Simulation summary

At the LDA level, WNbSe$_3$Te (P3m1) ((0001) in-plane biaxial strain of +2%) shows a density of states N(E) averaged over approximately E$_F$ ± 0.2 eV of 0.514 states/eV per atom. According to HSE06@PBE, SnGeSi$_2$O$_8$ (Pm) ((001) in-plane biaxial strain of -2%) has a computed band-gap energy of 4.49 eV. According to PBE, CdHgSTe (R3m) ((0001) in-plane biaxial strain of -3%) has a computed band-gap energy of 0.00 eV. At the RPBE level, magnetite (Fe3O4) (Fd-3m) (remark: doubtful: it includes the strain energy of another functional's geometry) shows an E$_f$ of -1.12 eV/atom. When it is measured, the formation enthalpy is -1118 kJ/mol (magnetite, 298 K). At the r2SCAN level, Cu (I4/mmm) shows an atomic volume of 11.5 Å3/atom. In the lab, Cu (Fm-3m) shows a volume of 11.49 Å³/atom (180 K, diffraction). According to MACE-MPA-0+D3(BJ) (machine-learned potential), HfSn3S8 (C2/m) has a min. optical phonon freq. at Γ (imag. as negative) of 38.75 1/cm. According to MACE-MPA-0 (machine-learned potential), Ni$_2$SiAl (P4/mmm) (remark: without LO-TO splitting) has an ω$_{max}$(Γ) of 339 1/cm. According to HSE06, a sheet of BaGeO2 (on the lattice of PbGeO2) has a computed band-gap energy of 2.66 eV. At the rev-vdW-DF2 level, tetragonal BiOBr (P4/nmm) (+1.5% uniaxial strain along [100]) (remark: without LO-TO splitting) shows an ω$_{max}$(Γ) of 445 1/cm. At the rigid-ion Morse (force field) level, BCT-ZnO shows an elastic modulus C$_{44}$ of 34.83 GPa. According to MACE-MPA-0 (machine-learned potential), KPbAs (P6$_3$/mmc) (remark: without LO-TO splitting) has an ω$_{max}$(Γ) of 111 1/cm. At the PBE level, WMoS2Se2 (P3m1) (at 0.5 GPa) shows a directional harmonic mean hole mass ⟨1/m$_h$*⟩⁻¹ of 0.782 mₑ. According to WC, GaAlN2 (Pmn21) (-2.4% uniaxial strain along [100]) has an electron effective mass of 0.25 mₑ. At the TPSS level, In$_4$BAsSb$_4$ (R3m) (remark: doubtful: it includes the strain energy of another functional's geometry) shows an E$_f$ of 0.17 eV/atom. According to rigid-ion Morse (force field), ZnGeSi2O7 (C2) (remark: without LO-TO splitting) has an ω$_{max}$(Γ) of 978 1/cm. At the PBE level, FeCo2NiB2 (Cm) (+2% biaxial strain in the (001) plane, other dimensions held) shows an avg. NN distance r$_{NN}$ of 2.096 Å and a shortest center-to-vertex distance in the Ni coordination polyhedron of 2.165 Å. According to LDA, ZrTiGe2 (Amm2) (-2% biaxial strain in the (001) plane) has an atomic volume of 16.3 Å3/atom. At the RPBE level, LuGaO$_3$ (P6$_3$/mmc) shows an electron effective mass of 0.33 mₑ. At the PBE level, Pb$_3$Mg$_2$S$_3$Se$_2$ (R3m) shows a directional harmonic mean hole mass ⟨1/m$_h$*⟩⁻¹ of 0.227 mₑ. At the rSCAN level, Sn$_4$PbGeTe$_6$ (C2/m) (remark: doubtful: it includes the strain energy of another functional's geometry) shows an E$_f$ of -0.24 eV/atom. According to r²SCAN+rVV10, hexagonal LiZnSb (at 3 GPa) has a directional harmonic mean hole mass ⟨1/m$_h$*⟩⁻¹ of 0.182 mₑ. At the PBE level, TiNbAl$_6$ (Cmmm) (ε_[100] = -1.5%, uniaxial) shows a distance from Nb to its farthest first-shell neighbor of 2.891 Å and a mean transverse strain ε$_{trans}$ of 0.169 %. According to GFN1-xTB (tight binding), InGa$_3$P$_3$As (Cm) ((001) in-plane biaxial strain of -3%) has a strain energy of 15.77 meV atom⁻¹ and an avg. in-plane stress (+ = tension) of -3.697 GPa. At the PBEsol level, Pd2Au3Cu2Si3 (P2/m) (+0.8% uniaxial strain along [010]) shows an atomic volume of 15.2 Å3/atom.